chalcopyrite zinc silicon arsenide by r²SCANh => ion-clamped dielectric constant 10.2; vs expt.: electronic permittivity = 10.475 (along c)
NaBa<sub>4</sub>Sb<sub>3</sub>O<sub>12</sub> (space group Im-3m, no. 229) by r2SCAN meta-GGA => static k value 22.7; vs expt.: static permittivity = 14.8 (cubic, at 1 MHz)
EuSe<sub>2</sub> (europium diselenide) (space group I4/mcm, no. 140) by r²SCAN+rVV10 => net magnetic moment μ 2.33 Bohr magnetons per atom; vs expt.: saturation moment per atom = 2.333 μB (tetragonal, single crystal, in a saturating field, 2 K, isothermal magnetisation)
gamma-silver(I) tungstate by DFT (PBE) => ΔH<sub>f</sub> -1.24 eV per atom; vs expt.: Ag2WO4 (phase not stated): formation enthalpy = -221.2 kcal/mol, or -1.37 eV/atom (298 K)
spinel ZnGa2O4 (space group Fd-3m) by revTPSS => mean atomic volume 10.6 Å^3/atom
BaSrTi2O6 (space group Fm-3m) by BLYP => mean atomic volume 13.0 Å^3/atom
CeRhAs (space group Pnma) by DFT (PBEsol) => shear modulus (isotropic average) 34.3 GPa, polycrystalline Young's modulus E 92.4 GPa, isotropic Poisson's ratio 0.347, elastic stiffness constant C<sub>11</sub> 77.8 GPa, elastic stiffness constant C<sub>12</sub> 73.1 GPa, elastic stiffness constant C<sub>13</sub> 101 GPa
Ba<sub>2</sub>In<sub>2</sub>Se<sub>5</sub> (space group Pbca, no. 61), at the r2SCAN+rVV10 geometry by HISS => computed band gap E<sub>g</sub> 2.73 eV